PET-MAD-S 1.6+D3(BJ) (machine-learned potential) predicts that tetragonal Ca2SiTe4 [I-42m, no. 121] has an atomic volume of 39.8 Å³ per atom.
HSE06 gives tetragonal K2MgSiTe4 [I-4, no. 82] an atomic volume of 37.2 Å³ per atom.
r²SCAN predicts that Mg2SnGeO6 [C2/m] has an atomic volume of 10.0 Å³ per atom.
GGA-PBEsol gives cubic MgHfPd2 [Fm-3m, no. 225] (+3% isotropic strain within the (111) plane) an atomic volume of 17.3 Å³ per atom.
GGA-PBEsol gives orthorhombic Ba6ZrSe5O3 [Fmm2, no. 42] an atomic volume of 29.3 Å³ per atom.
r²SCAN predicts that BaAg3Si [I4mm] has an atomic volume of 23.3 Å³ per atom.
HISS gives kesterite copper zinc tin sulphide (+1.2% isotropic strain within the (001) plane) an atomic volume of 20.1 Å³ per atom. Experimentally, unstrained Cu2ZnSnS4 (I-4) has a volume of 20.02 Å³/atom (293 K, diffraction).
WC predicts that tetragonal GaBP2 [P-4m2, no. 115] (-1% uniaxial strain parallel to [001]) has an atomic volume of 15.7 Å³ per atom.